PSSe<sub>3</sub>Y (P-1, No. 2), (010) slab, top layer Se, then Se and PSe, from the bulk band edges | r²SCAN+rVV10 | valence band maximum below the vacuum level 6.2 eV
AsP<sub>4</sub>Y (P2<sub>1</sub>/m, No. 11), (010) slab, top layer YAs, then P, from the bulk band edges | r2SCAN | valence band maximum below the vacuum level 4.6 eV
BaO<sub>3</sub>Sr<sub>2</sub> (P-3m1, No. 164), (10-12) slab, top layer BaO3Sr2, then BaO3Sr2, from the bulk band edges | HSE06 | valence band maximum below the vacuum level 4.4 eV
CdAsP (I212121), (001) surface, ending in 2 As over P, from the bulk band edges | r2SCAN | valence band maximum below the vacuum level 5.3 eV
CsH<sub>4</sub>NO (P2<sub>1</sub>/c, No. 14), (011) slab, top layer H (out of NH<sub>2</sub>O), then NHO (out of NH<sub>2</sub>O) and CsH, from the bulk band edges | HSE06 | valence band maximum below the vacuum level 5.5 eV
NaP<sub>2</sub>S<sub>6</sub>Tb (P-1, No. 2), (-112) slab, top layer half a layer of S, then half a layer of S and S, from the bulk band edges | r2SCAN (remark: 4f levels left out) | valence band maximum below the vacuum level 6.4 eV
BaInNbO5 (C2/c), (100) surface, ending in O over O and BaInNbO, from the bulk band edges | HSE06 | valence band maximum below the vacuum level 6.9 eV
BeCd<sub>2</sub>O<sub>3</sub> (Cmc2<sub>1</sub>, No. 36), (100) slab, top layer BeO, then O, from the bulk band edges | r2SCAN | valence band maximum below the vacuum level 6.8 eV
triberyllium dinitride (Be<sub>3</sub>N<sub>2</sub>) (Ia-3, No. 206), (110) slab, top layer Be<sub>6</sub>N<sub>4</sub>, then Be<sub>2</sub>N, from the bulk band edges | HSE06 | valence band maximum below the vacuum level 5.9 eV
PZT 40/60 (Pb<sub>5</sub>Zr<sub>2</sub>Ti<sub>3</sub>O<sub>15</sub>) (Pmm2, No. 25), (100) slab, top layer Zr<sub>2</sub>Ti<sub>3</sub>O<sub>10</sub>, then Pb<sub>5</sub>O<sub>5</sub>, from the bulk band edges | HSE06 | valence band maximum below the vacuum level 5.9 eV
MgGa2S4 (C2/c), (010) surface, ending in MgGa2S4 over 2 S, from the bulk band edges | r2SCAN | valence band maximum below the vacuum level 6.2 eV
orthorhombic diantimony triselenide, (001) slab, top layer Se, then Sb, from the bulk band edges | r²SCAN+rVV10 | valence band maximum below the vacuum level 5.2 eV; vs lab value: Sb2Se3 (orthorhombic, Pbnm setting, Pnma): ionisation energy 5.13 eV ((100) face, XPS valence band edge and secondary electron cut-off)
AgInSSe (I2<sub>1</sub>2<sub>1</sub>2<sub>1</sub>, No. 24), (101) slab, top layer Se, then In, from the bulk band edges | HSE06 | valence band maximum below the vacuum level 6.2 eV
PdRb<sub>2</sub>Se<sub>2</sub> (Immm, No. 71), (010) slab, top layer Se, then Rb<sub>2</sub>Pd, from the bulk band edges | r²SCAN+rVV10 | valence band maximum below the vacuum level 5.0 eV
discandium trisulfide (Sc<sub>2</sub>S<sub>3</sub>) (C2/m, No. 12), (010) slab, top layer ScS<sub>2</sub>, then Sc<sub>2</sub>S<sub>2</sub>, from the bulk band edges | r2SCAN | valence band maximum below the vacuum level 5.6 eV
zircon-type hafnium(IV) silicate, (100) slab, top layer O, then HfSiO<sub>2</sub>, from the bulk band edges | HSE06 | valence band maximum below the vacuum level 9.1 eV
GeS<sub>2</sub>Se<sub>2</sub>Sr<sub>2</sub> (Ama2, No. 40), (010) slab, top layer half a layer of Sr, then S, from the bulk band edges | r²SCAN+rVV10 | valence band maximum below the vacuum level 4.6 eV
ditin trioxide (Sn<sub>2</sub>O<sub>3</sub>) (R-3, No. 148), (0001) slab, top layer Sn, then 3 O, from the bulk band edges | r²SCAN+rVV10 | valence band maximum below the vacuum level 5.3 eV
Ca<sub>2</sub>IN (P6<sub>3</sub>/mmc, No. 194), (0001) slab, top layer half a layer of I, then Ca, from the bulk band edges | HSE06 | valence band maximum below the vacuum level 6.3 eV
B<sub>4</sub>DyMo (Pbam, No. 55), (100) slab, top layer B (out of DyMoB), then B, DyMoB (out of DyMoB<sub>2</sub>) and B, from the bulk band edges | HSE06 (remark: 4f levels left out) | valence band maximum below the vacuum level 4.6 eV
Cl<sub>5</sub>Cs<sub>2</sub>Dy (Pnma, No. 62), (001) slab, top layer Cs, then Cl and 2 Cl, from the bulk band edges | HSE06 (remark: 4f levels left out) | valence band maximum below the vacuum level 7.2 eV
CuO<sub>10</sub>P<sub>2</sub>Ti<sub>2</sub> (P2<sub>1</sub>/c, No. 14), (001) slab, top layer Ti, then O, from the bulk band edges | HSE06 | valence band maximum below the vacuum level 6.9 eV
MgZnSi2P4 (I-4), (110) surface, ending in P over ZnSi, from the bulk band edges | HSE06 | valence band maximum below the vacuum level 6.2 eV
ordered Ge<sub>0.3125</sub>Si<sub>0.6875</sub> (Cm, No. 8), (001) slab, top layer half a layer of Ge, then Si, Si, Ge, Si, Si, Si, Si, Si and Si, from the bulk band edges | r2SCAN | valence band maximum below the vacuum level 4.8 eV